First-principles data

Q: What does DFT (r2SCAN) give for Hf2Ti2C3N [R-3m]?
A: The lattice constant a is 3.163 Å, the lattice constant c is 30.91 Å, the density is 9.349 g/cm³, the mean distance to the nearest neighbour is 2.213 Å and the shortest distance between two atoms is 2.172 Å.

Task: estimate the PET-MAD-S 1.6+D3(BJ) (machine-learned potential) result for orthorhombic BaCaCdPAs [#36].
Answer: formation energy -1.18 eV per atom

Q: What does DFT (r2SCAN) give for a (100)-oriented surface of monoclinic CoPSe [#14] (d_slab = 11.1 Å)?
A: The ionization potential is 5.06 eV.

Q: What does hybrid DFT (HSE06) give for a (0001)-oriented surface of trigonal Ag8Cu [#162] (d_slab = 20.8 Å)?
A: The density of states within about 0.2 eV of the Fermi level is 0.238 states/eV per atom.

Task: estimate the DFT-PBEsol result for a (101)-oriented surface of tetragonal Hf3RuCu2 [#123] (d_slab = 9.1 Å).
Answer: surface energy 2.31 J/m²

Task: estimate the AM05+U result for hexagonal BeLa3CrS7 [#173] (remark: not the ground state).
Answer: largest spin moment on one atom 3.181 μB

Q: What does hybrid DFT (HSE06) give for hexagonal BaMg6Zn4 [#187]?
A: The volume is 22.5 Å³ per atom.

Task: estimate the hybrid DFT (HSE06) result for a neutral vacancy on the As sublattice in hexagonal BaCuAs [#194] (24-atom supercell, referenced to the pure elements) (remark: doubtful: it includes the strain energy of another functional's geometry).
Answer: formation energy 3.89 eV

Task: estimate the TM result for tetragonal ordered CuS0.5Te0.5 [#122].
Answer: density of states within about 0.4 eV of the Fermi level 0.690 states/eV per atom

Task: estimate the GFN1-xTB (tight binding) result for monoclinic ordered Bi2S0.5Se2.5 [#8].
Answer: bulk modulus 45 GPa

Task: estimate the DFT (r2SCAN) result for a neutral vacancy on the Ru sublattice (14-fold site) in tetragonal Hf3TaRu4 [#123] (cell size N_atoms = 32) (remark: doubtful).
Answer: density of states within about 0.4 eV of the Fermi level 0.417 states/eV per atom

Q: What does DFT (r2SCAN) give for O substituting for S in TiS [P63/mmc] (1 in 18)?
A: The lattice constant a is 3.250 Å, the lattice constant c is 6.372 Å, the mean distance from the doped site to its 6 nearest neighbours is 2.300 Å and the change in volume per atom is -1.717 %.

Q: What does OFR2 give for RuNi4Al5 [P4/mmm]?
A: The density of states within about 0.2 eV of the Fermi level is 0.477 states/eV per atom.

Q: What does CHGNet 0.3.0 (machine-learned potential) give for orthorhombic Nb3Pd [#65]?
A: The volume is 17.5 Å³ per atom.

Task: estimate the HSEsol result for orthorhombic Ti3HfCN3 [#38].
Answer: density of states within about 0.4 eV of the Fermi level 0.286 states/eV per atom

Q: What does DFT (LDA) give for a vanadium substitutional on Co in L21 Co2FeAl (substitution level 1/16) (remark: doubtful)?
A: The density of states within about 0.4 eV of the Fermi level is 0.685 states/eV per atom, the spin polarisation near the Fermi level is -26.97 %, the net spin moment of the cell is 34.96 μB and the largest spin moment on one atom is 2.604 μB.

Task: estimate the SOGGA result for a Ba substitutional on La in tetragonal LaAuBi2 [#129] (substitution level 1/8).
Answer: density of states within about 0.4 eV of the Fermi level 0.447 states/eV per atom

Q: What does DFT-PBEsol give for BaSrPtZn [R3m] (remark: without LO-TO splitting)?
A: The highest zone-center phonon frequency is 182 cm⁻¹.

Q: What does optB88-vdW give for neutral antisite Al on the Pd sublattice in rhombohedral BaSrPdAl [#160] (cell size N_atoms = 28)?
A: The density of states within about 0.4 eV of the Fermi level is 0.902 states/eV per atom.

Q: What does DFT (r2SCAN) give for the (10-11) surface of Pt2Au3 [R-3m] (4.9 Å film)?
A: The work function is 5.81 eV.

Q: What does DFT (LDA) give for a (110)-oriented surface of tetragonal ordered Zr0.5Ti0.5O2 [#109] (d_slab = 9.4 Å)?
A: The calculated band gap is 2.91 eV.
As measured, bulk Zr0.5Ti0.5O2 (alloy, Pbcn) has a band gap of 3.65 eV (diffuse reflectance at room temperature).

Q: What does DFT (r2SCAN) give for a (11-20)-oriented surface of trigonal BaVAsO6 [#149] (d_slab = 5.0 Å)?
A: The electron affinity is 4.71 eV.

Task: estimate the DFT (r2SCAN) result for a Br substitutional on S (next to 3 Hf and 3 Zr) in trigonal HfZr3C2S2 [#156] (substitution level 1/8).
Answer: substitution energy 2.32 eV

Q: What does r²SCAN+rVV10 give for tetragonal IrCo2Ni2Al5 [#99]?
A: The net magnetic moment is 0.15 μB per atom.